AsBaO₆V in P312 by MS1 => E_f -2.27 eV/atom
Ir₇Zn in Fm-3m by PET-MAD-S 1.6 (machine-learned potential) => wavenumber of the lowest-lying optical phonon at the Brillouin zone centre (negative if imaginary) 81.92 cm⁻¹
Al₅As₂P₃ in R3m by DFT (PBEsol) => wavenumber of the lowest-lying optical phonon at the Brillouin zone centre (negative if imaginary) 58.06 cm⁻¹
LaIn2BiTe4 in P2/m, +1.2% biaxial strain in the (001) plane by r2SCAN meta-GGA => volume 36.2 A^3/atom
HfZr2S4Se2 in P-3m1 by HSE06+D3(BJ) (remark: without LO-TO splitting) => top zone-centre optical mode 353 cm⁻¹
rock-salt OSr in Fm-3m by r2SCAN meta-GGA => volume 17.3 A^3/atom [experiment: volume = 14.99 Å³/atom (diffraction)]
CaCdCs₂P₂ in P-4m2 by DFT (PBEsol) => volume 30.5 A^3/atom
NiO₄Sr₃ in R-3c by r2SCAN meta-GGA => magnetic moment 0.25 Bohr magnetons per atom
PbSnSSe in P2/m by SOGGA => wavenumber of the lowest-lying optical phonon at the Brillouin zone centre (negative if imaginary) -39.90 cm⁻¹
MoSi₆TaW in Fmm2 by DFT-LDA => DOS within ~0.2 eV of EF 0.279 states/eV per atom
Be₄TiZr in Immm, +1% biaxial strain in the (001) plane by DFT (PBEsol) => DOS within ~0.2 eV of EF 0.564 states/eV per atom, strain energy per atom 2.150 meV/atom, average in-plane stress (tensile positive) 2.669 GPa
MgZnPbSnS4 in P2/m by r2SCAN meta-GGA => E_f -0.80 eV/atom
Ti4W in I4/m by optB88-vdW => DOS within ~0.2 eV of EF 1.629 states/eV per atom
AlNbO4 in Cmmm by HSE06 hybrid DFT => calculated bandgap energy 3.05 eV
L11 PdAg in R-3m by PBEsol+DMFT => maximum dynamically screened moment of a d shell in the paramagnetic state 0.027 μB, largest equal-time local magnetic moment of any d shell 0.608 μB, effective mass enhancement 1.046
CaZn3O4 in R3m by DFT (PBEsol) (remark: doubtful) => average electronic part of the relative permittivity 4.727, isotropically averaged refractive index n(λ → ∞) 2.174
AlGaGeO₄ in Cc by DFT (PBEsol) => hole effective mass (harmonic mean over directions) 2.025 m₀, Hill shear modulus 26.27 GPa, Young's modulus (Voigt–Reuss–Hill average) 66.50 GPa, highest Γ-point phonon frequency of the simulation cell 912.9 cm⁻¹, mixing enthalpy with respect to Ama2 GeGa₂O₄ and Ama2 GeAl₂O₄ 3.493 meV/atom, Voigt-Reuss-Hill Poisson ratio ν_VRH 0.266
AuBrNa₂ in Fm-3m by vdW-DF-cx => calculated Eg^dir 1.205 eV
GaMgPdZr in F-43m by HSE06 hybrid DFT => calculated bandgap energy 0.00 eV
wurtzite-stannite CdCu₂Se₄Si, +2% uniaxial strain along [010] by HSE06 hybrid DFT (remark: without LO-TO splitting) => top zone-centre optical mode 425 cm⁻¹
MgZnYSi2 in Pmmm by optB88-vdW => volume 18.8 A^3/atom
SnPtS3Se in Cm, +1% uniaxial strain along [001] by HSE06+D3(BJ) => wavenumber of the lowest-lying optical phonon at the Brillouin zone centre (negative if imaginary) 94.18 cm⁻¹
Ag₂AlCu₂InZr₂ in P-4m2 by r2SCAN meta-GGA => volume 17.2 A^3/atom
AuLaO₂ in R-3m, +1.5% biaxial strain in the (0001) plane, other dimensions held by r2SCAN meta-GGA => calculated Eg^dir 2.918 eV